First-principles data

Zn2SnSiO6 [R3, no. 146] / DFT-r2SCAN / lattice constant a: 5.069 Å / lattice constant c: 13.26 Å / density: 6.306 g/cm³ / mean distance to the nearest neighbour: 1.863 Å / shortest distance from Sn to its first shell of neighbours: 2.035 Å / longest distance from Sn to its first shell of neighbours: 2.106 Å
Ba2TiSnO6 [P4/mmm, no. 123], +1% biaxial strain in the (001) plane / DFT-r2SCAN / lattice constant a: 4.115 Å / lattice constant c: 8.062 Å / density: 6.535 g/cm³ / mean distance to the nearest neighbour: 2.180 Å / shortest distance from Ti to its first shell of neighbours: 1.944 Å / longest distance from Ti to its first shell of neighbours: 2.057 Å
AlSb [F-43m] / DFT-r2SCAN / lattice constant a: 6.183 Å / density: 4.179 g/cm³ / mean distance to the nearest neighbour: 2.677 Å / shortest distance from Sb to its first shell of neighbours: 2.677 Å / longest distance from Sb to its first shell of neighbours: 2.677 Å; vs measured: a = 6.13 Å (zincblende, 293 K), density 4.18 g/cm³ (solid at its melting point)
Pb2HfZrO6 [P4/mmm, no. 123], at 16 GPa / DFT-PBE / lattice constant a: 4.056 Å / lattice constant c: 8.114 Å / density: 9.703 g/cm³ / mean distance to the nearest neighbour: 2.192 Å / shortest distance from O to its first shell of neighbours: 2.017 Å / longest distance from O to its first shell of neighbours: 2.040 Å
valentinite (antimony(III) oxide), +1% biaxial strain in the (010) plane / DFT-PBEsol / lattice constant a: 4.979 Å / lattice constant b: 12.34 Å / lattice constant c: 5.462 Å / density: 5.770 g/cm³ / mean distance to the nearest neighbour: 2.023 Å / shortest distance from Sb to its first shell of neighbours: 2.014 Å; vs measured: Sb2O3 (Pccn): a = 4.911, b = 12.464, c = 5.412 Å (diffraction, on the paper's own axes); unstrained Sb2O3 (valentinite, Pccn): density 5.67 g/cm³ (listed as specific gravity)
Sc2Au2O3Se3 [C2, no. 5], +1% uniaxial strain along [100] / DFT-PBEsol / lattice constant a: 12.21 Å / lattice constant b: 3.937 Å / lattice constant c: 8.917 Å / density: 7.257 g/cm³ / mean distance to the nearest neighbour: 2.135 Å / shortest distance from Sc to its first shell of neighbours: 1.948 Å
BaSnN2C2S2Cl2 [Pm, no. 6], +0.8% biaxial strain in the (001) plane / DFT-PBEsol / lattice constant a: 5.825 Å / lattice constant b: 4.376 Å / lattice constant c: 8.528 Å / density: 3.439 g/cm³ / mean distance to the nearest neighbour: 1.903 Å / shortest distance from Sn to its first shell of neighbours: 2.592 Å
Ca2AsF [R-3m, no. 166], at 10 GPa / DFT-PBEsol / lattice constant a: 4.945 Å / density: 4.053 g/cm³ / mean distance from the Ca site to its 14 nearest neighbours: 3.072 Å
Ho5CoPb3 [P63/mcm] / DFT-PBE / lattice constant a: 9.161 Å / lattice constant c: 6.623 Å
hydrogen bromide phase III / rev-vdW-DF2 (remark: doubtful) / lattice constant a: 6.336 Å; vs measured: a = 6.12, b = 5.44, c = 5.614 Å (diffraction, on the paper's own axes)
Cs3NiPb4 [Cmcm] / DFT-PBE / lattice constant a: 7.696 Å / lattice constant b: 17.22 Å / lattice constant c: 9.985 Å
Hf2Zr2N3 [R3m, no. 160] / DFT-PBE / lattice constant a: 3.220 Å / lattice constant c: 31.95 Å / density: 10.09 g/cm³ / mean distance to the nearest neighbour: 2.264 Å / shortest distance from Hf to its first shell of neighbours: 2.237 Å / longest distance from Hf to its first shell of neighbours: 2.300 Å